Calculated properties

| Compound | Space group | Functional | Result | measured |
|---|---|---|---|---|
| BeBCN3 | P21/m | AFQMC on cohesion (with the RPA's size correction) | cohesive energy by AFQMC 6.12 eV per atom; share of the cohesive energy that comes from correlation 32 % | - |
| BiRhTe | P2₁3, No. 198 | r²SCAN+D4 | calculated band gap 0.24 eV | - |
| YCoB₄ | Cmmm, No. 65 | r2SCAN | density 5.58 g/cm³; states at Fermi level 0.25 per eV per atom | - |
| Na2NbF6 | P42/mnm | PBE | volume 15.2 Å³ per atom | volume 14.51 Å³/atom (diffraction) |
| MnS₃ | P6₃/mcm, No. 193 | PBE | formation energy -0.26 eV per atom | - |
| AlVO4 | I41md | r²SCAN+rVV10 | magnetic moment 0.00 μB per atom | - |
| AgCrF₅ | C2/c, No. 15 | r2SCAN | density 4.57 g/cm³; energy above competing phases 1 meV/atom; cohesive energy 3.88 eV/atom | - |
| Ni3Mn2TiO8 | Cm | r²SCAN+U | volume 9.9 Å³ per atom | - |
| Cs₂PbAc₂S₅ | R3m, No. 160 | HSE06 | calculated least direct gap 2.37 eV | - |
| Tl₂ScInSe₄ | P2/m, No. 10 | r²SCAN+rVV10 | density 6.98 g/cm³; energy above competing phases 28 meV/atom; cohesive energy 3.83 eV/atom; states at Fermi level 0.03 per eV per atom | - |
| Ir₂BeSi | P4/mmm, No. 123 | r2SCAN | volume 11.8 Å³ per atom | - |
| Ti₂ZnGa | P4/mmm, No. 123 | r2SCAN | magnetic moment 0.00 μB per atom | - |